First-principles data

| crystal | symmetry | case | functional | remark | result | experimental value |
|---|---|---|---|---|---|---|
| Lu2CoZrO6 | Fm-3m | keeping the La2CoZrO6 lattice | DFT (PBE) | - | average distance from each atom to its closest neighbor 2.170 angstrom; average nearest-neighbor distance at the 12-coordinate Lu site 2.860 angstrom | - |
| Mo6SbS8 | R-3 | - | LAK | - | electronic density of states near the Fermi level (within about 0.4 eV) 0.334 states/eV per atom | - |
| 1T-platinum(IV) sulfide | - | keeping the PtSe2 lattice | rev-vdW-DF2 | - | theoretical direct band gap 0.654 eV | - |
| Sr2HfTiO6 | I4/m | - | PET-OMat-S (machine-learned potential) | - | volume 13.1 Å³ per atom | - |
| TaNbC2 | R-3m | [11-20] axis strained uniaxially by +3% | DFT (PBEsol) | - | a 3.154 angstrom; cell parameter along the c axis 15.28 angstrom; volumetric mass density 11.08 g/cc; average distance from each atom to its closest neighbor 2.211 angstrom; minimum distance from Nb to its nearest neighbors 2.225 angstrom; longest Nb–neighbour distance in the first coordination sphere 2.255 angstrom | - |
| Sn2S3Se | P3m1 | -3.6% (0001) biaxial strain, out-of-plane dimension fixed | HSE06@PBE | - | theoretical direct band gap 1.653 eV | - |
| ZnSiN2 (zinc silicon nitride) | R3m | under biaxial strain of +1.6% in the (0001) plane | PET-OMAD-S (machine-learned potential) | - | volume 10.7 Å³ per atom | - |
| Ca2ZrTiO6 | I4/m | - | DFT (PBE) | doubtful | average electron effective mass 1.03 mₑ | - |
| α-cristobalite SiO2 | P41212 | - | PBE0@PBE | - | theoretical direct band gap 8.171 eV | SiO2 (P42/mnm): optical gap 8.75 eV (single crystal, 290 K, optical absorption threshold) |
| NaCl-type potassium bromide | - | at p = 2 GPa | DFT (PBE) | - | average electron effective mass 0.37 mₑ | KBr (Fm-3m) at ambient pressure: electron mass 0.7 m_e (polaron mass, cyclotron resonance) |
| InSbTe3 | - | sheet, keeping the BiSbTe3 lattice | DFT (PBE) | - | electron work function 5.24 eV | - |
| Ba2AuSbS4 | Pmmm | - | LAK | - | electronic density of states near the Fermi level (within about 0.2 eV) 0.191 states/eV per atom | - |
| Ta2Nb3C5 | Immm | [100] axis strained uniaxially by +1.5% | MS2 | - | electronic density of states near the Fermi level (within about 0.2 eV) 0.346 states/eV per atom | - |
| SiGe | P63/mmc | - | GFN1-xTB (tight binding) | - | compression modulus 104 GPa | - |
| SnSSe | - | sheet | DFT (PBE) | doubtful | E_vac − E_CBM 5.43 eV | - |
| HfSe2 (hafnium(IV) selenide) | P21/c | - | DFT-LDA | - | formation energy from the elements -1.24 eV atom⁻¹ | - |
| CrMoN2 | P-3m1 | under biaxial strain of +1.2% in the (0001) plane | WC | doubtful | theoretical E_gap 0.00 eV | - |
| CuRuCoNi | F-43m | - | PET-OMat-S (machine-learned potential) | - | formation energy from the elements 0.28 eV atom⁻¹ | - |
| HfTaSi2 | R-3m | - | PET-OMat-S (machine-learned potential) | - | Voigt–Reuss–Hill shear modulus 43.17 GPa; Young's modulus (Voigt–Reuss–Hill average) 117.7 GPa; second-order elastic constant C11 201.7 GPa; second-order elastic constant C12 93.15 GPa; second-order elastic constant C13 133.3 GPa; second-order elastic constant C33 162.8 GPa | - |
| AuIn | R-3m | - | DFT (PBE) | doubtful: it includes the strain energy of another functional's geometry | formation energy from the elements -0.14 eV atom⁻¹ | AuIn (phase not stated): formation enthalpy -10.8 kcal/mol, or -0.234 eV/atom (298.15 K) |
| Pb2TiSnO6 | P4mm | [110] axis strained uniaxially by -2% | DFT-LDA | doubtful: it relaxed to a cell whose proportions differ from the given one's by over 8% | strain energy 0.846 meV per atom; σ (uniaxial, tension positive) -0.954 GPa | - |
| In6AlSb7 | R3 | - | DFT (PBE) | - | formation energy from the elements -0.13 eV atom⁻¹ | - |
| HfV4S5Se5 | P3m1 | at p = 1 GPa | PBE+D3(BJ) | - | volumetric strain -2.524 % | - |
| LiZnN (lithium zinc nitride) | P21/c | - | DFT (PBEsol) | - | direction-averaged hole mass mh (harmonic mean) 0.218 mₑ; Voigt–Reuss–Hill shear modulus 45.77 GPa; Young's modulus (Voigt–Reuss–Hill average) 114.6 GPa; max. Γ phonon freq. (computed cell) 651.0 1/cm; polycrystalline Poisson's ratio ν (Hill average) 0.252; polycrystalline longitudinal elastic wave velocity vl 5.651 km/s | - |